O8SiSn3 in P2/m, no. 10 by PET-MAD-S 1.6 (machine-learned potential) -> cell volume per atom 11.0 Å³/atom
silver oxide (AgO) in P42/mmc, no. 131 by DFT (PBEsol) -> lowest zone-center optical phonon frequency (negative if imaginary) 118.8 cm^-1
Co2PdNi2 in R-3m, at 10 GPa by r2SCAN meta-GGA -> density of states N(E) averaged over approximately E_F ± 0.2 eV 1.040 states/eV per atom, spin polarization ratio near the Fermi energy -73.16 %, maximum atom-resolved spin moment 1.964 μ_B
intermetallic Zr2Ga in I4/mcm, no. 140 by DFT (PBEsol) -> cell volume per atom 19.7 Å³/atom; vs lab value: volume = 20.39 Å³/atom (diffraction)
intermetallic Ba3Mg2Bi3 in P-4m2, no. 115, under 4.5 GPa by DFT (PBE) (remark: doubtful: the average over energy may be far from the value at the Fermi level itself, and can even change the other way) -> density of states N(E) averaged over approximately E_F ± 0.2 eV 0.348 states/eV per atom
Mo3S5Se3W in Cm, no. 8, -1.5% (100) biaxial strain by GFN1-xTB (tight binding) (remark: doubtful: it relaxed to a cell whose proportions differ from the given one's by over 8%) -> strain-induced change in total energy 4.854 meV atom⁻¹, mean in-plane stress σ_∥ (positive = tensile) -2.916 GPa
zinc-blende AlAs in F-43m by HSE06 hybrid DFT -> calculated energy band gap 2.12 eV; vs lab value: band gap = 2.16 eV
intermetallic Pt2ZnSn in F-43m, no. 216, under 4 GPa by rev-vdW-DF2 -> lowest zone-center optical phonon frequency (negative if imaginary) 89.43 cm^-1
cobalt antimonide (CoSb2) in Pnnm, no. 58, -1% (010) biaxial strain by DFT (PBEsol) -> maximum distance from Co to its first-shell neighbors 2.512 Å, out-of-plane strain ε_⊥ for the (010) orientation 0.421 %
sodium iodide (NaI) in Fm-3m, no. 225, uniaxially strained by -4.5% along [111], zero transverse strain by DFT (PBE) -> calculated energy band gap 3.72 eV; vs lab value: unstrained NaI (Fm-3m): band gap = 5.9 eV (at an uncertain temperature)
yttrium scandium aluminum nitride (YSc3AlN5) in Cm, no. 8 by DFT (PBEsol) -> formation energy from the elements -1.78 eV atom⁻¹
aluminum scandium oxide (AlScO3) in C2/m, no. 12 by DFT (PBE) (remark: doubtful: it includes the strain energy of another functional's geometry) -> formation energy from the elements -3.23 eV atom⁻¹
Br4Ca4Ge in P-43m, no. 215 by r2SCAN meta-GGA -> calculated energy band gap 0.75 eV
thallium tin fluoride (TlSnF3) in Pm-3m, no. 221, under 1.5 GPa by SevenNet-l3i5 (machine-learned potential) -> cell volume per atom 20.3 Å³/atom
ZrSnSe4, sheet, -1.6% biaxial strain in its plane by DFT-LDA -> mean nearest-neighbour distance 2.658 Å, vertical height h between the lowest and highest atoms 3.237 Å, shortest Sn nearest-neighbour distance 2.667 Å, maximum distance from Sn to its first-shell neighbors 2.745 Å
intermetallic Cu6GaSn in Pmm2, no. 25, (001) in-plane biaxial strain of +1.6%, no out-of-plane cell relaxation by PET-OMAD-S (machine-learned potential) -> strain-induced change in total energy 5.496 meV atom⁻¹, mean in-plane stress σ_∥ (positive = tensile) 4.082 GPa
ScSbSe2Te in R3m by PET-OMAD-S+D3(BJ) (machine-learned potential) -> formation energy from the elements -0.80 eV atom⁻¹
matlockite-type ClFSr in P4/nmm, no. 129 by PET-MAD-S 1.6 (machine-learned potential) -> cell volume per atom 19.9 Å³/atom; vs lab value: volume = 19.74 Å³/atom (diffraction)
kesterite Cu2S4SnZn, uniaxially strained by -2.25% along [001], zero transverse strain by DFT (PBEsol) -> strain-induced change in total energy 3.481 meV atom⁻¹, stress along the uniaxial loading direction (positive for tension) -2.419 GPa
ruthenium cobalt nickel silicide (RuCoNi2Si8) in Cmmm, no. 65, +2.25% (001) biaxial strain by RPBE -> density of states N(E) averaged over approximately E_F ± 0.4 eV 0.280 states/eV per atom
Th2Zn17-type Co17Th2 by r2SCAN meta-GGA (remark: doubtful: it includes the strain energy of another functional's geometry) -> formation energy from the elements -0.07 eV atom⁻¹
GeO4Ti in P-421m, no. 113, -0.75% (001) biaxial strain by rigid-ion Morse (force field) -> strain-induced change in total energy 1.718 meV atom⁻¹, mean in-plane stress σ_∥ (positive = tensile) -3.668 GPa
magnesium zinc selenide (MgZnSe2) in Cm, no. 8, uniaxially strained by +1.2% along [001] by PET-OMat-S (machine-learned potential) -> cell volume per atom 25.4 Å³/atom
tungsten molybdenum oxide (WMoO6) in Pmm2, no. 25, +1.2% (001) biaxial strain by DFT (PBE) -> cell volume per atom 14.6 Å³/atom